compound	space group	case	theory	remark	cell volume per atom [Å^3/atom]	experiment
Ni2PtCo2Mn3	Fmm2, No. 42	-1.2% equibiaxial strain in (001)	r2SCAN	doubtful: it relaxed to a cell whose proportions differ from the given one's by over 8%	12	-
Al4InRhSc	P4/mmm, No. 123	-	r2SCAN	-	18	-
ordered Sn0.5Ge0.5Pb2	Cm, No. 8	-	PBEsol	-	37	-
Ni4Co	I4/m, No. 87	-	r2SCAN	-	11	-
In2Ni3PtZr2	P-4m2, No. 115	-	WC	-	16	-
NiVHf2Si4	Pmm2, No. 25	-	PET-OMat-S (machine-learned potential)	doubtful: it relaxed to a cell whose proportions differ from the given one's by over 8%	15	-
NbSnPtSe6	R3	-	rVV10	-	25	-
TaCaNO2	P4/mmm, No. 123	-	LDA	-	12	-
AlAu7	Fm-3m, No. 225	-	PET-OMat-S (machine-learned potential)	-	18	-
Sn7S2Se2Te3	R-3m	-	r2SCAN	-	28	-
Sb4SeS2	R-3m, No. 166	-	rVV10	-	28	-
Rb4CdZnSn2	C2/m	-	SG4	-	39	-
C3H4I2O2	P21/c	-	HSE06+D3	-	17	volume = 16.35 Å³/atom (130 K, diffraction)
C6H4O4	P21/c, No. 14	-	rVV10	-	10	-
In5FeYb	P4/mmm, No. 123	-	r2SCAN	not the ground state; doubtful	23	-
AgCo	P3m1, No. 156	-	MACE-MPA-0 (machine-learned potential)	-	15	-
Bi2YS4I	C2/m	-	PET-MAD-S 1.6 (machine-learned potential)	doubtful: it relaxed to a cell whose proportions differ from the given one's by over 8%	28	-
Zr7AlN2	Fm-3m	-	PBEsol	-	18	-
Hg2SSe	R3m	R3m order with 50% unlike pairs	Stillinger-Weber (force field)	-	27	-
nevskite (BiSe)	P-3m1	+1.5% uniaxial strain along [1-100]	SevenNet-l3i5+D3(BJ) (machine-learned potential)	-	29	unstrained BiSe (Fm-3m): volume = 26.87 Å³/atom (diffraction)
Cd2PtPd2S8	C2/m, No. 12	-	SevenNet-l3i5 (machine-learned potential)	-	21	-
Ni3PtCo2	P3m1, No. 156	-3.6% equibiaxial strain in (0001)	PBEsol	-	11	-
nitrogen	P63/mmc, No. 194	pressurized to 0.5 GPa	HSE06+D3	-	20	-
In4Ir3	R-3m, No. 166	-	LDA	-	18	-